## Sn3SiGe4 (R3), +2% biaxial strain in the (0001) plane
DFT-r2SCAN results
V/N: 25.3 Å^3/atom

## TiCu2Al (P4/mmm)
DFT (LDA) results
V/N: 13.1 Å^3/atom
measured: TiCu2Al (Fm-3m): volume = 13.66 Å³/atom (diffraction)

## Hf2Zr3O10 (R-3m), -3% uniaxial strain along [0001]
DFT-PBE results
V/N: 11.0 Å^3/atom

## Mg2Sn3O5 (Imm2)
SevenNet-0 (machine-learned potential) results
formation energy from the elements: -1.73 eV atom⁻¹

## GeSn2N4 (P21/m)
optB88-vdW results
computed smallest direct gap: 0.774 eV

## β-MoGe2 (I4/mmm, No. 139)
DFT-r2SCAN results
electronic DOS in a window of about ±0.2 eV centered on the Fermi energy: 0.154 states/eV per atom
mean Fermi velocity ⟨v_F⟩: 4.164 10⁵ m/s

## Cr3Ge (Pm-3n, No. 223), (001) in-plane biaxial strain of +1%
PET-OMAD-S (machine-learned potential) results
E_strain: 3.361 meV/atom
⟨σ_∥⟩ (tension positive): 4.614 GPa

## Se (P3121), +1% uniaxial strain along [11-20]
DFT (LDA) results
remark: doubtful: the gap is so narrow that the bands may be inverted
harmonic mean of the directional hole effective masses: 0.142 m_e
measured: unstrained Se (trigonal, P3121): hole mass = 1.4 m_e (density-of-states)

## TaO (Pm-3m)
DFT-PBEsol results
Hill-averaged Poisson ratio: 0.237
v_L (polycrystal): 6.282 km/s
speed of sound (shear waves, polycrystal): 3.689 km/s
Debye temperature from elastic constants: 527.9 K

## Ni2AlAs (Pmc21, No. 26)
AM05 results
computed VBM–CBM gap: 0.00 eV

## Hf2Zr2TiN5 (Immm, No. 71), -3% biaxial (010) strain at constant perpendicular cell length
DFT-PBEsol results
electronic DOS in a window of about ±0.2 eV centered on the Fermi energy: 0.302 states/eV per atom
E_strain: 49.87 meV/atom
⟨σ_∥⟩ (tension positive): -25.70 GPa

## 6H-ZnSe (P63mc)
DFT-PBEsol results
effective mass of electrons: 0.09 m_e
measured: ZnSe (phase not stated): electron mass = 0.17 m_e (300 K, zincblende and wurtzite not distinguished)

## B3 ZnO
DFT-PBE results
D_calc: 5.450 g/cm3
nearest-neighbor distance averaged over all atoms: 2.004 angstrom
unit-cell edge length a: 4.629 angstrom
shortest distance between zinc and a neighbouring atom: 2.004 angstrom
measured: a = 4.47 Å (zinc-blende); ZnO (hexagonal, P63mc): density = 5606 kg/m³ (293 K)

## Bi2InGaO6 (P-6m2, No. 187)
DFT-PBEsol results
computed VBM–CBM gap: 1.29 eV

## RbCu4Te3 (P4/mmm, No. 123), +4.5% biaxial (001) strain at constant perpendicular cell length
DFT-r2SCAN results
nearest-neighbor distance averaged over all atoms: 2.793 angstrom
minimum first-shell distance around Cu: 2.616 angstrom
maximum distance from Cu to its first-shell neighbors: 3.097 angstrom

## HfTaAl3C4 (P-6m2, No. 187), [1-100] axis strained uniaxially by -1.6%
DFT-PBEsol results
electronic DOS in a window of about ±0.4 eV centered on the Fermi energy: 0.134 states/eV per atom
E_strain: 3.055 meV/atom
stress along the uniaxial loading direction (positive for tension): -5.579 GPa